fcc calcium metal
functional: HSE
average DOS within approximately ±0.2 eV of the Fermi level: 0.952 states/eV per atom
Fermi-surface average of vF: 5.583 10⁵ m/s

LaIrAl₅ (space group P4/mmm)
functional: r²SCAN
average DOS within approximately ±0.2 eV of the Fermi level: 0.236 states/eV per atom

FeIn₂Si (space group P6₃/mmc)
functional: DFT-LDA
average DOS within approximately ±0.2 eV of the Fermi level: 0.573 states/eV per atom
spin polarisation in the vicinity of the Fermi level: 40.54 %
largest local spin magnetic moment μ_spin: 0.932 Bohr magnetons

HfZr2 (space group P-6m2)
functional: GGA-PBEsol
average DOS within approximately ±0.2 eV of the Fermi level: 1.039 states/eV per atom
Fermi-surface average of vF: 3.177 10⁵ m/s
Drude plasma energy ħω_p averaged over directions: 4.205 eV
bare in-plane plasma frequency ωp,ab: 4.297 eV
intraband plasma energy for polarisation parallel to the c axis: 4.014 eV
product of resistivity and electron mean free path, averaged over directions: 12.05 10⁻¹⁶ Ω m²

distrontium copper trioxide (space group Immm), (010) plane strained biaxially by +2%, remaining dimensions unchanged
functional: r²SCAN
average DOS within approximately ±0.2 eV of the Fermi level: 0.120 states/eV per atom
E(ε) − E(0): 8.489 meV atom⁻¹
mean in-plane stress (negative in compression): 4.467 GPa

CGSe (space group P3m1)
functional: HLE17
average DOS within approximately ±0.2 eV of the Fermi level: 0.132 states/eV per atom

TiPt₄Al (space group Cmmm)
functional: r²SCAN
average DOS within approximately ±0.2 eV of the Fermi level: 0.408 states/eV per atom

Heusler TiCo₂Al
functional: SOGGA
average DOS within approximately ±0.2 eV of the Fermi level: 0.498 states/eV per atom
Fermi-surface average of vF: 3.007 10⁵ m/s
spin polarisation in the vicinity of the Fermi level: 54.44 %
largest local spin magnetic moment μ_spin: 0.559 Bohr magnetons
experiment: ordered moment 0.35 μB (for Co)

Ti₂FeIr₂PdAl₂ (space group P4̄m2), (001) plane strained biaxially by -1%
functional: LAK
average DOS within approximately ±0.2 eV of the Fermi level: 0.394 states/eV per atom
spin polarisation in the vicinity of the Fermi level: 24.12 %
largest local spin magnetic moment μ_spin: 1.908 Bohr magnetons

CaPdCuGa₂ (space group I4̄m2)
functional: r²SCAN
average DOS within approximately ±0.2 eV of the Fermi level: 0.416 states/eV per atom
Drude plasma energy ħω_p averaged over directions: 6.068 eV
bare in-plane plasma frequency ωp,ab: 6.126 eV
intraband plasma energy for polarisation parallel to the c axis: 5.949 eV
product of resistivity and electron mean free path, averaged over directions: 11.19 10⁻¹⁶ Ω m²
basal-plane ρλ: 10.51 10⁻¹⁶ Ω m²

Ta₅V (space group Cmmm), (010) plane strained biaxially by +1.5%
functional: HSE
average DOS within approximately ±0.2 eV of the Fermi level: 1.040 states/eV per atom
E(ε) − E(0): 5.471 meV atom⁻¹
mean in-plane stress (negative in compression): 3.352 GPa

Ru₂CoAl₄ (space group R3̄m), uniaxially strained by +1% along [112̄0]
functional: GGA-PBEsol
average DOS within approximately ±0.2 eV of the Fermi level: 0.509 states/eV per atom
E(ε) − E(0): 0.887 meV atom⁻¹
σ (uniaxial, tension positive): 2.034 GPa

KAu₂P₂ (space group I4/mmm), fixed KRh₂P₂ cell
functional: HSE
average DOS within approximately ±0.2 eV of the Fermi level: 0.463 states/eV per atom

Zn₃Cd (space group Pm3̄m)
functional: optB88-vdW
average DOS within approximately ±0.2 eV of the Fermi level: 0.334 states/eV per atom

ruthenium monoaluminide (space group Cmme)
functional: r²SCAN
average DOS within approximately ±0.2 eV of the Fermi level: 0.916 states/eV per atom

SrNiP (space group P6̄m2)
functional: rMS-RPBEl
average DOS within approximately ±0.2 eV of the Fermi level: 0.596 states/eV per atom
Fermi-surface average of vF: 4.466 10⁵ m/s

Sc₂ZnAl (space group Fm3̄m)
functional: LAK
average DOS within approximately ±0.2 eV of the Fermi level: 0.546 states/eV per atom
Fermi-surface average of vF: 4.081 10⁵ m/s

Ga₅PAsSb₃ (space group R3m), fixed Al₅PAsSb₃ cell
functional: GGA-PBEsol
average DOS within approximately ±0.2 eV of the Fermi level: 0.039 states/eV per atom

Sc₆SiGeC₂ (space group Fm3̄m), (001) plane strained biaxially by +1.6%, remaining dimensions unchanged
functional: GGA-PBEsol
average DOS within approximately ±0.2 eV of the Fermi level: 0.477 states/eV per atom
E(ε) − E(0): 7.913 meV atom⁻¹
mean in-plane stress (negative in compression): 4.481 GPa

Ir2PdZn3 (space group Cmmm)
functional: DFT-LDA
average DOS within approximately ±0.2 eV of the Fermi level: 0.465 states/eV per atom

Ta₃V₂CN₄ (space group P3m1)
functional: HSE
average DOS within approximately ±0.2 eV of the Fermi level: 0.227 states/eV per atom

InGaSbN (space group P4/nmm)
functional: BLYP
average DOS within approximately ±0.2 eV of the Fermi level: 0.241 states/eV per atom

VSn (space group I4/mmm)
functional: LAK
average DOS within approximately ±0.2 eV of the Fermi level: 0.782 states/eV per atom
Fermi-surface average of vF: 2.965 10⁵ m/s
relative energy vs. the P6/mmm polymorph: 59.63 meV atom⁻¹

Nb₂BC (space group Amm2), fixed V₂BC cell
functional: WC
average DOS within approximately ±0.2 eV of the Fermi level: 0.302 states/eV per atom
Fermi-surface average of vF: 7.458 10⁵ m/s